| compound | symmetry | theory | result | measured |
|---|---|---|---|---|
| rhombohedral Cu3Mg2SbO6 | No. 167 | strained cells' stresses (r²SCAN) | longitudinal modulus, as AMSET was given it 204 GPa | - |
| FeIr | R-3m | r²SCAN | formation energy -0.1 eV per atom | - |
| MgMn6O12 | Cc | r²SCANh | band gap by r2SCANh 2.32 eV | - |
| high-temperature cubic rubidium perchlorate | - | r²SCAN | volume 18 Å³ per atom | volume 18.65 Å³/atom (diffraction) |